First-principles data

Within LDA, FeNiB [Ima2] (remark: doubtful: it includes the strain energy of another functional's geometry) is found to have a formation enthalpy of -0.3 eV atom⁻¹.

PtSi [P213] was studied in r2SCAN+rVV10, where its DOS near E_F (about ±0.2 eV) equals 0.190 states/eV per atom.

Within GGA-PBEsol, PtNiSi2 [P4mm] is found to have a softest optical mode frequency at q = 0 (negative if unstable) of 132.3 cm-1.

Within GGA-PBE, Al2CS [R3m] (-0.5% uniaxial strain along [1-100]) (remark: without LO-TO splitting) is found to have a highest-frequency Γ mode without LO–TO splitting of 719 cm-1.

Within SevenNet-0+D3(BJ) (machine-learned potential), Lu4P2O3 [P-6m2] is found to have a formation enthalpy of -2.5 eV atom⁻¹.

Within revPBE, CaMg4Hf [P-6m2] is found to have a volume of 25 Å³ per atom.

Within PBE+D3(BJ), MoReS2Se2 [P-6m2] (+1.5% uniaxial strain along [11-20]) is found to have a volume of 18 Å³ per atom.

Within HSEsol, Sc5SbSe2Te7 [P3m1] is found to have a theoretical energy gap of 0.1 eV.

RuCoNiSi6 [P3m1] was studied in GGA-PBE, where its a-axis length equals 3.860 angstrom, its c-axis lattice parameter equals 9.602 angstrom, its mass density equals 5.190 g/cc, its ⟨d_NN⟩ equals 2.338 angstrom, its shortest Ru–neighbor distance in the first coordination shell equals 2.396 angstrom and its maximum distance from Ru to its first-shell neighbors equals 2.514 angstrom.

CuAlW2O8 [P2] was studied in GW (G0W0@PBEsol), where its theoretical energy gap equals 1.2 eV.

cubic BaZrO3 was studied in GGA-PBE, where its volume equals 15 Å³ per atom. Experimentally, BaZrO3 (Pm-3m) has a volume of 14.73 Å³/atom (diffraction).

Within GGA-PBEsol, SrLaGaO4 [I4mm] (+2% uniaxial strain along [110]) is found to have a volume of 13 Å³ per atom.

β-In2Se3 [R-3m] was studied in PBE+D3(BJ), where its volume equals 25 Å³ per atom. As measured, it has a volume of 27.85 Å³/atom (diffraction).

Within SevenNet-l3i5+D3(BJ) (machine-learned potential), In6WO12 [R-3] (-0.5% uniaxial strain along [1-100]) is found to have a volume of 13 Å³ per atom. In the lab, unstrained In6WO12 (R-3) shows a volume of 12.19 Å³/atom (diffraction).

V2Co9Ni12C6 [Fm-3m] was studied in GGA-PBE, where its highest spin moment of any atom equals 1.800 Bohr magnetons.

PbSi3Ge4 [P-4m2] was studied in MACE-MPA-0 (machine-learned potential), where its volume equals 24 Å³ per atom.

Within PBE+D3, CdIn2GeO6 [R3] is found to have a volume of 12 Å³ per atom.

Mo2SSe2Te [P3m1] (P3m1 order with 4% unlike pairs) was studied in PBE0 (remark: doubtful: it includes the strain energy of another functional's geometry), where its energy per atom referenced to the P3m1-ordered phase with 8% unlike pairs equals 1.287 meV per atom.

RuCuAl2 [Amm2] (-3% biaxial strain in the (001) plane) was studied in PET-OMat-S (machine-learned potential), where its strain-induced change in total energy equals 16.12 meV per atom and its direction-averaged in-plane stress σ_ip (positive for tension) equals -6.307 GPa.

Within GGA-PBE, B2 YZn [Pm-3m] (+1% biaxial strain in the (111) plane) is found to have a volume of 23 Å³ per atom. As measured, unstrained YZn (Pm-3m) has a volume of 22.56 Å³/atom (diffraction).

Within r²SCAN, ordered Si2.25Ge0.75N4 [P1] (-1.5% biaxial strain in the (100) plane) is found to have a static relative permittivity of 8.

Within GGA-PBEsol, Pb3SnTi2O9 [Pm] is found to have a formation enthalpy of -2.1 eV atom⁻¹.

Within GGA-PBEsol, ordered Mg0.5Cd0.5WO4 [P2] (+3.6% uniaxial strain along [001], other dimensions held) (remark: doubtful) is found to have a m_h* (harmonic average over directions) of 1.750 m_0.

Within GGA-PBEsol, Ce3ZrO8 [C2/m] (remark: without LO-TO splitting) is found to have a highest-frequency Γ mode without LO–TO splitting of 576 cm-1.